Simulation summary

Formula	Space group	Case	observed	Theory	Remark	Result
IrAgCd4Ga2	R3m, no. 160	-	-	DFT-PBEsol	-	density of states within about 0.2 eV of the Fermi level 0.400 states/eV per atom
NbWS2Se2	P-6m2, no. 187	-	-	DFT-PBE	-	density of states within about 0.2 eV of the Fermi level 0.469 states/eV per atom
Sr2TiRuO6	I4/m, no. 87	-	-	DFT-PBE	-	density of states within about 0.2 eV of the Fermi level 0.559 states/eV per atom
A15 Zr3Au	Pm-3n	-2% biaxial strain in the (110) plane	-	DFT-r2SCAN	-	density of states within about 0.2 eV of the Fermi level 0.936 states/eV per atom
Ti4NbN5	I4/m	-	-	vdW-DF-cx	-	density of states within about 0.2 eV of the Fermi level 0.374 states/eV per atom
NiHgSi4	P4/mmm, no. 123	at 6 GPa	-	revPBE	-	density of states within about 0.2 eV of the Fermi level 0.429 states/eV per atom
NiCoO2	R-3m, no. 166	-	-	DFT-r2SCAN	doubtful	density of states within about 0.2 eV of the Fermi level 0.204 states/eV per atom
In2SbCl	R-3m, no. 166	at 2 GPa	-	DFT-PBEsol	-	density of states within about 0.2 eV of the Fermi level 0.535 states/eV per atom
β-NiZn	Pm-3m, no. 221	-	-	DFT-r2SCAN	-	density of states within about 0.2 eV of the Fermi level 0.571 states/eV per atom; mean Fermi velocity 4.779 10⁵ m/s
YAu4In	F-43m, no. 216	-	-	DFT (LDA)	doubtful	density of states within about 0.2 eV of the Fermi level 0.160 states/eV per atom
CdSnSe2	P4mm, no. 99	-	-	DFT (LDA)	-	density of states within about 0.2 eV of the Fermi level 0.233 states/eV per atom; mean Fermi velocity 4.325 10⁵ m/s
AuAg2Bi2	Cmce, no. 64	-2.4% biaxial strain in the (100) plane	-	DFT-r2SCAN	doubtful	density of states within about 0.2 eV of the Fermi level 0.436 states/eV per atom
PtNi3SiGe3	Pm, no. 6	-	-	DFT-PBEsol	-	density of states within about 0.2 eV of the Fermi level 0.318 states/eV per atom
MgSi2	R-3m, no. 166	+1.6% uniaxial strain along [0001], other dimensions held	-	DFT-PBE	-	density of states within about 0.2 eV of the Fermi level 0.270 states/eV per atom; mean Fermi velocity 7.912 10⁵ m/s
LaInN2	P4/mmm, no. 123	at 12 GPa	-	DFT-r2SCAN	-	density of states within about 0.2 eV of the Fermi level 0.183 states/eV per atom
LaY	P-6m2	at 8 GPa	-	DFT (LDA)	-	density of states within about 0.2 eV of the Fermi level 1.292 states/eV per atom
HfZr2CN2	I4mm, no. 107	+1.6% biaxial strain in the (001) plane	-	DFT-PBEsol	-	density of states within about 0.2 eV of the Fermi level 0.279 states/eV per atom
TaNb2P3	P-6m2, no. 187	-	-	DFT (LDA)	-	density of states within about 0.2 eV of the Fermi level 0.218 states/eV per atom
SrMn2As2	P-3m1, no. 164	-1% biaxial strain in the (0001) plane	unstrained SrMn2As2 (trigonal CaAl2Si2-type, P-3m1): ordered moment = 3.6 μB (for Mn, neutron diffraction)	DFT-PBEsol	not the ground state	density of states within about 0.2 eV of the Fermi level 0.753 states/eV per atom; spin polarisation near the Fermi level -0.08 %; largest spin moment on one atom 2.272 μB; energy relative to the unstrained cell 1.191 meV/atom; mean in-plane stress, positive in tension -1.087 GPa
Ga3PSb2	P3m1, no. 156	-	-	DFT (LDA)	-	density of states within about 0.2 eV of the Fermi level 0.045 states/eV per atom
EuTiO3	Pm-3m	-	-	r²SCAN+rVV10	doubtful	density of states within about 0.2 eV of the Fermi level 0.706 states/eV per atom; spin polarisation near the Fermi level 74.79 %
D022 titanium trialuminide	I4/mmm, no. 139	+3% biaxial strain in the (001) plane	-	DFT-PBEsol	-	density of states within about 0.2 eV of the Fermi level 0.532 states/eV per atom; mean Fermi velocity 3.972 10⁵ m/s; mean in-plane stress, positive in tension 7.081 GPa
CaGa2Al2	Imm2, no. 44	on the lattice of SrGa2Al2	-	DFT-PBEsol	-	density of states within about 0.2 eV of the Fermi level 0.252 states/eV per atom
HfNbO4	P-4m2, no. 115	-3.6% uniaxial strain along [110], other dimensions held	-	DFT-PBE	-	density of states within about 0.2 eV of the Fermi level 0.660 states/eV per atom; uniaxial stress, positive in tension -16.69 GPa